monoclinic Al4PAs2Sb (010) surface (space group Cm), 4.1 Å thick film
functional: optB88-vdW
E_vac − E_CBM: 3.65 eV

tetragonal Li2ClF (110) surface (space group P4/mmm), 11.8 Å thick film
functional: HSE06+D3(BJ)
E_vac − E_CBM: 0.99 eV

In4Se3S (space group C2/m), sheet, 2 layers
functional: revPBE+D3
E_vac − E_CBM: 4.13 eV

γ-indium(II) selenide, two-dimensional structure, 1-layer-thick film
functional: PBE+D3
E_vac − E_CBM: 4.36 eV
experiment: InSe (layered, R3m): electron affinity = 4.45 eV (few layers)

rhombohedral ordered AlP0.6As0.4 (11-20) surface (space group R3m), 3.9 Å thick film
functional: HSE06
E_vac − E_CBM: 3.51 eV

trigonal rubidium thallium tin fluoride (RbTlSnF6) (space group P3m1), (11-20) slab, 9.3 Å thick film
functional: PBE
E_vac − E_CBM: 2.99 eV

arsenopyrite iron arsenide sulfide (100) surface, 10.4 Å thick film
functional: PBE
remark: doubtful
E_vac − E_CBM: 4.72 eV

CdTe, (110) film, about 9 Å thick
functional: LDA
E_vac − E_CBM: 3.85 eV

tetragonal scandium yttrium nitride (ScYN2) (space group P4/mmm), (110) slab, 7.0 Å thick film
functional: vdW-DF-C09
E_vac − E_CBM: 2.96 eV

indium gallium aluminum arsenide (InGaAlAs3), slab model of the (010) surface, t_film ≈ 10 Å, surface ∥ parent {100}_tet
functional: PBE
E_vac − E_CBM: 4.15 eV

monoclinic Al2Ga3AsSb4 (010) surface (space group Cm), 8.6 Å thick film
functional: PBEsol
E_vac − E_CBM: 4.11 eV

orthorhombic Ga3P2As (110) surface (space group Cmc21), 11.4 Å thick film
functional: HSE06@PBE
E_vac − E_CBM: 3.63 eV

orthorhombic gold sesquioxide (010) surface (space group Fdd2), 6.4 Å thick film
functional: PBEsol
E_vac − E_CBM: 6.42 eV

wurtzite gallium monophosphide (10-10) surface (space group P63mc), 13.4 Å thick film
functional: HSE06@PBE
E_vac − E_CBM: 3.60 eV
experiment: GaP (zincblende, F-43m): electron affinity = 3.8 eV (298 K)

Sb2Te2Se, two-dimensional structure
functional: PBE
remark: doubtful
E_vac − E_CBM: 4.24 eV

monoclinic yttrium orthoniobate (001) surface (space group P2/c), 10.5 Å thick film
functional: LDA
E_vac − E_CBM: 3.83 eV

rock-salt barium monotelluride (110) surface (space group Fm-3m), 22.6 Å thick film
functional: HSE06@PBE
E_vac − E_CBM: 2.45 eV
experiment: BaTe (cubic, Fm-3m): electron affinity = 1.43 eV (298 K)

trigonal platinum disulphide (space group P-3m1), two-dimensional structure, 1-layer-thick film
functional: HSEsol
E_vac − E_CBM: 4.43 eV

rhombohedral potassium gadolinium oxide (KGdO2) (space group R-3m), (11-20) slab, 7.0 Å thick film
functional: PBEsol
E_vac − E_CBM: 1.31 eV

wurtzite GaSb (space group P63mc), (11-20) surface, 8.6 Å film
functional: r2SCAN
E_vac − E_CBM: 3.85 eV
experiment: GaSb (F-43m): electron affinity = 4.06 eV (approximate value)

tetragonal Al3As2Bi (100) surface (space group I-4m2), 10.4 Å thick film
functional: LAK
E_vac − E_CBM: 4.21 eV

ordered PbSe0.5S0.5, two-dimensional structure
functional: HSE06
remark: doubtful
E_vac − E_CBM: 4.50 eV

magnesium monoxide (001) surface, 8.5 Å thick film
functional: PBE
E_vac − E_CBM: 1.73 eV
experiment: MgO (Fm-3m): electron affinity = 1 eV

HfSn2S6, sheet
functional: r2SCAN
E_vac − E_CBM: 5.77 eV